Simulation summary

| crystal | symmetry | case | method | remark | result | experiment |
|---|---|---|---|---|---|---|
| CaAu$_2$Si$_2$ | I4/mmm, No. 139 | - | r²SCAN | - | 300 K lattice-scattering resistivity in the basal plane 15.22 uOhm cm; phonon-limited resistivity along the c axis at room temperature 9.713 uOhm cm; λ 0.348; electronic MFP λ$_e$ (T = 300 K) 12.05 nm | - |
| V$_5$Fe | P4/mmm, No. 123 | keeping the Ta$_5$Fe lattice | GGA-PBEsol | doubtful | lowest zone-center optical phonon frequency (negative if imaginary) 72.29 cm^-1 | - |
| Ga$_4$P$_2$AsSb | I$\bar{4}$2m, No. 121 | - | r²SCAN | - | enthalpy of formation -0.4 eV/atom | - |
| Zr2Sb2S | I4/mmm | - | r²SCAN | - | density of states within about 0.2 eV of the Fermi energy 0.232 states/eV per atom | - |
| cuprous chromite | Cmcm, No. 63 | under 3 GPa pressure | HSE | - | computed E$_g$ 3.2 eV | CuCrO2 (R-3m) at ambient pressure: band gap = 3.2 eV |
| SnMgSe$_2$ | P6$_3$mc, No. 186 | +1.6% [1$\bar{1}$00] uniaxial strain | LDA | - | elastic strain energy 0.537 meV atom⁻¹; uniaxial tensile stress (negative in compression) 0.446 GPa | - |
| orthorhombic PtSi | Pnma | +2% uniaxial strain along [001] | r²SCAN | - | density of states within about 0.2 eV of the Fermi energy 0.242 states/eV per atom; elastic strain energy 3.999 meV atom⁻¹; uniaxial tensile stress (negative in compression) 4.015 GPa | - |
| Ca$_2$Rh$_3$In | R$\bar{3}$m, No. 166 | - | MS-B86bl | - | density of states within about 0.2 eV of the Fermi energy 0.671 states/eV per atom | - |
| TaMo | Cmme, No. 67 | - | LDA | - | density of states within about 0.2 eV of the Fermi energy 0.680 states/eV per atom; average v$_F$ 5.994 10⁵ m/s | - |
| Ga$_2$Al$_5$As$_2$Sb$_5$ | R3m, No. 160 | - | r²SCAN | - | lowest zone-center optical phonon frequency (negative if imaginary) 31.19 cm^-1 | - |
| HfZrAg2Cu2Al2 | P-4m2 | - | PET-OMAD-S (machine-learned potential) | - | modulus of rigidity (Hill average) 27.45 GPa; polycrystalline Young's modulus (Hill) 76.72 GPa; elastic modulus C$_{11}$ 173.5 GPa; elastic modulus C$_{12}$ 84.63 GPa; elastic modulus C$_{13}$ 115.7 GPa; elastic modulus C$_{33}$ 142.7 GPa | - |
| LiCuSc2S4 | I-42m | - | optB88-vdW | without LO-TO splitting | ω$_{max}$(Γ) 361 cm^-1 | - |
| Sr$_2$HgO$_3$ | R$\bar{3}$m, No. 166 | keeping the Ba$_2$HgO$_3$ lattice | DSH | - | computed smallest valence-to-conduction band gap at the same k-point 4.521 eV | - |
| Zr$_2$RhHg | P4/mmm, No. 123 | - | LDA | - | enthalpy of formation -0.6 eV/atom | - |
| MgCdSn$_2$P$_4$ | I$\bar{4}$, No. 82 | - | HSE | - | highest Γ-point phonon frequency of the simulation cell 364.5 cm^-1; mixing energy relative to CdSnP$_2$ and MgSnP$_2$ in the I$\bar{4}$2d structure -0.856 meV atom⁻¹ | - |
| Ag$_4$NiAu | P4/mmm, No. 123 | - | MACE-MPA-0 (machine-learned potential) | - | lowest zone-center optical phonon frequency (negative if imaginary) 46.44 cm^-1 | - |
| zeta′-Au$_5$Sn | - | +1.5% [0001] uniaxial strain | r²SCAN | - | volume 18 Å³/atom | unstrained Au5Sn (R32): volume = 17.88 Å³/atom (diffraction) |
| CsLaSe$_2$ | P$\bar{3}$m1, No. 164 | - | LDA | - | electron band mass 0.55 mₑ | - |
| RbAlPH | P6$_3$mc, No. 186 | - | GGA-PBEsol | - | electron band mass 0.43 mₑ | - |
| BaHgS2 | R-3m | - | GGA-PBEsol | - | enthalpy of formation -1.1 eV/atom | - |
| AgCdAlSe$_3$ | Cm, No. 8 | - | HSE12 | - | computed E$_g$ 1.7 eV | - |
| Cd3BeN2O | P4/mmm | - | GGA-PBEsol | - | lowest zone-center optical phonon frequency (negative if imaginary) 62.96 cm^-1 | - |
| Na$_2$YBiO$_4$ | P2/m, No. 10 | - | WC | - | hole effective mass m$_h$* harmonically averaged over directions 1.000 mₑ | - |
| YTa3Al8 | R3m | - | r2SCAN+SOC | - | density of states within about 0.4 eV of the Fermi energy 0.452 states/eV per atom | - |